Task: estimate the GGA-PBEsol result for an Au dopant on a Pt site (Au_Pt) in trigonal Cs2PtC2 (P-3m1) (on 1 of 6 sublattice sites) (remark: doubtful: the moment doesn't fit the electron count, so bands are partly filled on this k-mesh).
Answer: net spin moment of the cell 0.777 μB and largest spin moment on one atom 0.033 μB

Q: What does LDA give for monoclinic Co3NiCu2 (C2/m)?
A: The density of states within about 0.2 eV of the Fermi level is 1.319 states/eV per atom, the spin polarisation near the Fermi level is -71.15 % and the largest spin moment on one atom is 1.464 μB.

Q: What does PBE+D3(BJ) give for Hf2TiS6 (P-3m1)?
A: The lattice constant a is 3.530 Å and the lattice constant c is 17.02 Å.

Task: estimate the GGA-PBEsol result for a neutral In-site vacancy (V_In) in antiperovskite La3InN (40-site supercell).
Answer: density of states within about 0.4 eV of the Fermi level 0.682 states/eV per atom

Q: What does r²SCAN give for trigonal K3AgCrSeO8 (P3m1) (remark: doubtful: it includes the strain energy of another functional's geometry)?
A: The energy of mixing from K3AgCr2O8 and K3AgSe2O8 in the P-3m1 structure is 0.130 meV/atom.

Task: estimate the LDA result for a neutral Te-site vacancy (V_Te) in rhombohedral Li2GeTeO6 (R3) (40-site supercell).
Answer: calculated widest gap near the Fermi level 1.302 eV and calculated gap between filled and empty levels 0.180 eV
In the lab, undoped Li2GeTeO6 (R3) shows a band gap of 4.65 eV (powder, diffuse reflectance).

Q: What does GGA-PBEsol give for rhombohedral ScAl (R-3m)?
A: The volume is 18.7 Å³ per atom.

Task: estimate the GGA-PBE result for neutral antisite Ca on the Ag sublattice (Ca_Ag) in tetragonal CaAg2P2 (I4/mmm) (25-atom cell, chemical potentials of the pure elements).
Answer: formation energy -0.80 eV

Task: estimate the GGA-PBE result for the (11-20) surface of TaCrC2 (P-6m2) (3.6 Å film) (remark: doubtful).
Answer: surface energy 1.96 J/m²

Task: estimate the rigid-ion Morse (force field) result for trigonal ordered Sn0.5Si0.5O2 (P321).
Answer: volume 20.2 Å³ per atom

Q: What does r²SCAN give for cubic V4GaS8 (F-43m)?
A: The density of states within about 0.4 eV of the Fermi level is 0.215 states/eV per atom, the spin polarisation near the Fermi level is -59.07 % and the largest spin moment on one atom is 1.297 μB.
Experimentally, V4GaS8 (R3m) has an ordered moment of 0.3 μB (for V, the larger of two sites' moments, at 1.5 K, by neutron diffraction, on a powder).

Q: What does PET-OMAD-S+D3(BJ) (machine-learned potential) give for t-selenium?
A: The volume is 22.4 Å³ per atom.
When it is measured, the volume is 27.26 Å³/atom (diffraction).